DFT results

| formula | space group | case | method | average volume per atom [Å^3/atom] | lab value |
|---|---|---|---|---|---|
| layered hexagonal AlN | P63/mmc | - | DFT (PBEsol) | 9.8 | AlN (P63mc): volume 10.43 Å³/atom (diffraction) |
| ordered Mg0.5Zn0.5WO4 | P2 | (001) biaxial strain, ε = +2% | PET-OMAD-S (machine-learned potential) | 11.2 | - |